Computed values

formula & space group & theory & result & measured \\
\hline
LiNaS & P4/nmm, tetragonal & r²SCAN & electron density of states mass 0.34 m_e; effective density of conduction states at 300 K 5e+18 per cm³; distance to the next conduction band 0.48 eV; hole mass 1.2 m_e; hole density of states mass 4.4 m_e; effective density of valence states at 300 K 2.3e+20 per cm³ & - \\
AgSr₂Y & P4mm, tetragonal & r²SCAN & electrons per atom (filled shells, Y 4d) 2.2; band centre from the Fermi level (filled shells, Y 4d) -1.12 eV; electrons per atom (filled shells, Ag 4d) 9.8; band centre from the Fermi level (filled shells, Ag 4d) -5.04 eV & - \\
Ca₂IrZn₂ & C2/m, monoclinic & r²SCAN & elastic constant (C44) 27.6 GPa; elastic constant (C55) 19.1 GPa; elastic constant (C66) 23.6 GPa; elastic constant (C15) -5.3 GPa; elastic constant (C25) 5.6 GPa; elastic constant (C35) -5.6 GPa & - \\
Br₆InK₂Rb₃ & C2/m, monoclinic & r2SCAN+rVV10 & distance to the next valence band 1.35 eV & - \\
CsI₆SrTi & P1, triclinic & r2SCAN+U+rVV10 & energy above hull 61 meV/atom; density 4.56 g/cm³; formation energy with spin-orbit coupling -1.410 eV/atom & - \\
LaCo2Si & Cmcm & r²SCAN & reflectance (450 nm) 47 %; reflectance (550 nm) 55 %; reflectance (633 nm) 56 %; reflectance (650 nm) 57 % & - \\
AgCa₂Pd₄Sn₃ & P4̄m2, tetragonal & r²SCAN & field gradient Vzz (Ca) 0.96 ×10²¹ V/m²; field gradient's asymmetry (Ca) 0.17; quadrupole coupling size (Ca) 0.951 MHz; highest NQR line (Ca) 0.203 MHz; field gradient Vzz (Ag) 1.97 ×10²¹ V/m²; field gradient's asymmetry (Ag) 0.00 & - \\
IrMgO₆Yb₂ & R3̄, rhombohedral & r²SCAN & formation energy -2.52 eV per atom & - \\
BaMg₂ & Fd3̄m, cubic & r²SCAN & interband ε2 (0.5 eV) 70; interband ε2 (0.75 eV) 70; interband ε2 (1 eV) 33; interband ε2 (1.25 eV) 17; interband ε2 (1.5 eV) 20; interband ε2 (2 eV) 8.2 & - \\
Pd3CuAg2 & Cmmm & r²SCAN & states at the Fermi level 0.43 per eV per atom & - \\
CCaCr & P4/nmm, tetragonal & r2SCAN+rVV10 & field gradient Vzz (Ca) -2.50 ×10²¹ V/m²; field gradient's asymmetry (Ca) 0.00; quadrupole coupling size (Ca) 2.46 MHz; highest NQR line (Ca) 0.528 MHz; field gradient Vzz (Cr) 0.86 ×10²¹ V/m²; field gradient's asymmetry (Cr) 0.00 & - \\
La₃N₂O & Immm, orthorhombic & r²SCAN & elastic constant (C44) 63.8 GPa; elastic constant (C55) 77.0 GPa; elastic constant (C66) 66.0 GPa & - \\
AuBi₈Pt₃ & R3̄, rhombohedral & r2SCAN+rVV10 & colour CIELAB (L*) 85; colour CIELAB (a*) -2; colour CIELAB (b*) 0.00; colour CIELAB (C*) 2 & - \\
FeGa₂La₈ & C2/m, monoclinic & r²SCAN & states at the Fermi level per eV per atom of its element (La 5d) 0.69; states at the Fermi level per eV per atom of its element (La 4f) 0.087; states at the Fermi level per eV per atom of its element (Fe 3d) 1.44; states at the Fermi level per eV per atom of its element (Ga 4s) 0.018; states at the Fermi level per eV per atom of its element (Ga 4p) 0.20 & - \\
Au₇Rb₃ & Cmmm, orthorhombic & r²SCAN & volume 27.5 Å³ per atom & volume = 26.86 Å³/atom (diffraction) \\
Cu₂H₃Rb & Cmcm, orthorhombic & r²SCAN & field gradient Vzz (Rb) 2.43 ×10²¹ V/m²; field gradient's asymmetry (Rb) 0.99; quadrupole coupling size (Rb) 7.85 MHz; highest NQR line (Rb) 4.52 MHz; field gradient Vzz (Cu) 7.45 ×10²¹ V/m²; field gradient's asymmetry (Cu) 0.98 & - \\